Computed values

* SnSi3C2Ge2 (space group Cm): SevenNet-l3i5 (machine-learned potential) (remark: doubtful: it relaxed to a cell whose proportions differ from the given one's by over 8%) energy of formation 0.24 eV per atom
* MnS (manganese monosulfide) (space group R-3m, No. 166): DFT-PBEsol calculated band gap 0.33 eV
* ordered Hf0.125Ti0.875Si0.875Ge0.125 (space group Pm, No. 6): DFT-PBEsol volume 15.0 Å³ per atom
* honeycomb-ordered Na3SbNi2O6: PBE+U largest spin moment on one atom 1.770 μB
* Mg7ZnO8 (space group Cmmm): DFT-PBEsol energy of formation -2.65 eV per atom
* theophrastite (H2NiO2), at 1 gigapascals: r2SCAN+rVV10 lattice constant a 3.106 Å, lattice constant c 4.389 Å, density 4.197 g/cm³, mean distance to the nearest neighbour 1.186 Å, shortest distance from Ni to its first shell of neighbours 2.057 Å, longest distance from Ni to its first shell of neighbours 2.057 Å [measured: H2NiO2 (P-3m1) at ambient pressure: a = 3.126, c = 4.593 Å (deuterated, Ni(OD)2, neutron powder diffraction); H2NiO2 (β, P-3m1) at ambient pressure: density = 3850 kg/m³]
* ordered Cd0.5Zn0.5Mn2O4 (space group F222, No. 22), biaxially strained by +3% in the (001) plane: DFT-PBEsol largest spin moment on one atom 3.075 μB, energy relative to the unstrained cell 10.42 meV/atom, mean in-plane stress, positive in tension 4.985 GPa
* CuSe (copper monoselenide) (space group F-43m, No. 216), at the lattice parameters of CuS: DFT-PBEsol calculated band gap 0.00 eV
* LiFeP (space group P4/nmm): PET-OMat-S (machine-learned potential) energy of formation -0.67 eV per atom
* Ga6AlAs6Sb (space group Cm), -0.8% biaxial strain in the (001) plane: HSE06@PBE calculated smallest direct gap 1.040 eV
* ordered Mg0.75Zn0.25O (space group R-3m, No. 166): DFT-PBE volume 9.7 Å³ per atom
* Sc5Ga2N7 (space group R-3m): PW91 mean electron mass 0.39 electron masses
* CuAu2Sb2 (space group I4/mmm): PET-MAD-S 1.6 (machine-learned potential) lowest optical phonon at the zone centre (negative if imaginary) -54.55 cm⁻¹
* BiPb2NbO6 (space group Pmm2, No. 25): DFT-PBEsol (remark: doubtful) hole mass (harmonic mean over directions) 1.501 m_e
* Zr5CuPb3 (space group P63/mcm, No. 193), at 1 gigapascals: DFT-PBE density of states within about 0.4 eV of the Fermi level 0.778 states/eV per atom
* HfMoO4F2 (space group Pmmm, No. 47): DFT-PBEsol density of states within about 0.2 eV of the Fermi level 0.246 states/eV per atom
* CsCu2I3 (space group Cmcm, No. 63), biaxially strained by +0.75% in the (010) plane: PET-OMat-S (machine-learned potential) volume 38.1 Å³ per atom [measured: unstrained CsCu2I3 (Cmcm): volume = 35.30 Å³/atom (diffraction)]
* B4N3P (space group Cm, No. 8): DFT-PBEsol lowest optical phonon at the zone centre (negative if imaginary) 289.5 cm⁻¹, mean electronic relative permittivity 6.787, long-wavelength refractive index (mean over directions) 2.605
* Ag2PdSn (space group Pm, No. 6), -3% strain along [001], no Poisson relaxation: DFT-PBEsol mean distance to the nearest neighbour 2.781 Å, shortest distance from Sn to its first shell of neighbours 2.752 Å, longest distance from Sn to its first shell of neighbours 3.087 Å
* La6CdInC2 (space group P4/mmm), +2.4% biaxial strain in the (110) plane: DFT-PBE density of states within about 0.2 eV of the Fermi level 0.935 states/eV per atom
* RuIr2NbO8 (space group Imm2, No. 44): DFT (LDA) volume 10.6 Å³ per atom
* PtNi3Si4 (space group Pmc21, No. 26), biaxially strained by +3% in the (001) plane: DFT-PBE volume 13.4 Å³ per atom
* As2Te2Se (space group R3m, No. 160): PBE+D3(BJ) density 6.382 g/cm³, mean distance to the nearest neighbour 2.782 Å, lattice constant a 3.970 Å, lattice constant c 27.67 Å, mean distance from the Se site to its 3 nearest neighbours 2.692 Å
* ordered W0.5Mo0.5S1.75Se0.25 (space group P3m1, No. 156), biaxially strained by -0.5% in the (0001) plane: PBE+D3(BJ) volume 17.5 Å³ per atom
* pre-perovskite lead titanium oxide, biaxially strained by +0.75% in the (001) plane: DFT-PBEsol lattice constant a 12.47 Å, lattice constant c 3.763 Å, density 6.877 g/cm³, mean distance to the nearest neighbour 1.916 Å, shortest distance from Ti to its first shell of neighbours 1.774 Å, longest distance from Ti to its first shell of neighbours 1.946 Å [measured: unstrained PbTiO3 (I4/m): a = 12.385, c = 3.82 Å (293 K, synchrotron powder diffraction); unstrained PbTiO3 (P4mm): density = 7.9 g/cm³ (single crystal)]
* ordered In0.5Ga0.5Se0.5Te0.5 (space group P3m1, No. 156): PET-OMAD-S+D3(BJ) (machine-learned potential) energy of formation -0.32 eV per atom
* ordered In0.125Ga0.375Al0.5N (space group Pm, No. 6): PET-MAD-S 1.6 (machine-learned potential) energy of formation -1.06 eV per atom
* ordered Cd0.75Zn0.25S0.5Se0.5 (space group Pm, No. 6): SevenNet-0 (machine-learned potential) volume 26.4 Å³ per atom
* Ta5AlSiC3 (space group R3m, No. 160): DFT-PBEsol density 12.49 g/cm³, mean distance to the nearest neighbour 2.293 Å, lattice constant a 3.101 Å, lattice constant c 47.67 Å, mean distance from the Ta site to its first shell of neighbours 2.189 Å
* HfVTiO6 (space group P3m1, No. 156), at 10 gigapascals: DFT-r2SCAN net moment 0.11 μB per atom
* alpha-HGaO2: MACE-MPA-0 (machine-learned potential) volume 8.5 Å³ per atom [measured: volume = 8.21 Å³/atom (303 K, diffraction)]
* PtNiAl3 (space group P3m1), at 8 GPa: DFT (LDA) density of states within about 0.2 eV of the Fermi level 0.196 states/eV per atom